Compound & Symmetry & System & Method & Remark & Result & measured \\
\hline
Mo$_2$Ge & #162 & - & DFT-r2SCAN & - & electronic density of states near the Fermi level (within about 0.2 eV) 0.479 states/eV per atom & - \\
BaMg2Ag4 & I4/mmm & - & BEEF-vdW & - & electronic density of states near the Fermi level (within about 0.2 eV) 0.328 states/eV per atom & - \\
Ti$_2$TaSe$_2$Te$_4$ & #156 & - & r2SCAN-L & - & electronic density of states near the Fermi level (within about 0.2 eV) 0.676 states/eV per atom & - \\
Sc$_5$Bi$_4$S & #139 & - & DFT-r2SCAN & - & electronic density of states near the Fermi level (within about 0.2 eV) 0.279 states/eV per atom; shear modulus (VRH average) 39.38 GPa; VRH-averaged elastic modulus E 98.62 GPa; elastic stiffness constant C$_{11}$ 113.3 GPa; elastic stiffness constant C$_{12}$ 58.30 GPa; elastic stiffness constant C$_{13}$ 26.98 GPa & - \\
FeCo$_5$Ga$_4$ & #123 & (100)-plane biaxial strain: +1.6%, cell clamped out of plane & DFT-PBEsol & - & electronic density of states near the Fermi level (within about 0.2 eV) 0.530 states/eV per atom; spin polarization near E$_F$ 16.06 %; largest on-site spin moment 2.799 μ_B; average in-plane stress (tensile positive) 6.409 GPa & - \\
Pd$_4$ZnAg$_2$ & #71 & keeping the Pd$_4$Ag$_2$Hg lattice & DFT-HSE06 & - & electronic density of states near the Fermi level (within about 0.2 eV) 0.259 states/eV per atom & - \\
Hg4Cu3 & I4/mmm & - & DFT-r2SCAN & - & electronic density of states near the Fermi level (within about 0.2 eV) 0.289 states/eV per atom; elastic stiffness constant C$_{11}$ 80.09 GPa; elastic stiffness constant C$_{12}$ 82.22 GPa; elastic stiffness constant C$_{13}$ 68.80 GPa; elastic stiffness constant C$_{33}$ 68.77 GPa; elastic stiffness constant C$_{44}$ -17.15 GPa & - \\
ZnMnGe & #129 & keeping the MgMnGe lattice & DFT (LDA) & - & electronic density of states near the Fermi level (within about 0.2 eV) 0.559 states/eV per atom; spin polarization near E$_F$ -25.16 %; largest on-site spin moment 2.082 μ_B & - \\
titanium(IV) selenide & #186 & biaxial ε$_∥$ = +1.6%, (0001) plane & rev-vdW-DF2 & doubtful: the average over energy may be far from the value at the Fermi level itself, and can even change the other way & electronic density of states near the Fermi level (within about 0.2 eV) 0.358 states/eV per atom & - \\
Au$_3$Li$_7$ & #12 & keeping the Au$_3$Ag$_7$ lattice & DFT-PBEsol & - & electronic density of states near the Fermi level (within about 0.2 eV) 0.374 states/eV per atom; shear modulus (VRH average) 13.03 GPa; VRH-averaged elastic modulus E 33.03 GPa; isotropic Poisson ratio (VRH) 0.267; longitudinal wave velocity of the polycrystalline aggregate 2.541 km/s; isotropic aggregate V$_S$ 1.433 km/s & - \\
Ag2InBi3 & Amm2 & - & DFT-PBEsol & - & electronic density of states near the Fermi level (within about 0.2 eV) 0.422 states/eV per atom & - \\
Ta$_3$B$_2$ & #127 & - & rSCAN & - & electronic density of states near the Fermi level (within about 0.2 eV) 0.240 states/eV per atom & - \\
Cu$_2$InSn & #59 & geometry optimized from Pmmn & MS1 & - & electronic density of states near the Fermi level (within about 0.2 eV) 0.332 states/eV per atom & - \\
NaCu$_2$LaAs$_2$ & #164 & - & DFT-HSE06 & - & electronic density of states near the Fermi level (within about 0.2 eV) 0.045 states/eV per atom & - \\
hexagonal tantalum diboride & - & [0001], [11$\bar{2}$0] shear strain component = +2.4% & DFT-r2SCAN & - & electronic density of states near the Fermi level (within about 0.2 eV) 0.320 states/eV per atom; avg. Fermi velocity v$_F$ 9.057 10⁵ m/s; strain energy 3.742 meV/atom; stress in shear 5.271 GPa & - \\
UIrAl & #189 & - & PBEsol+SOC & - & electronic density of states near the Fermi level (within about 0.2 eV) 1.647 states/eV per atom; largest on-site spin moment 1.213 μ_B; maximum absolute site-resolved orbital moment m$_{orb}$ 1.442 μ_B & ordered moment = 0.93 μB (for U, neutron diffraction) \\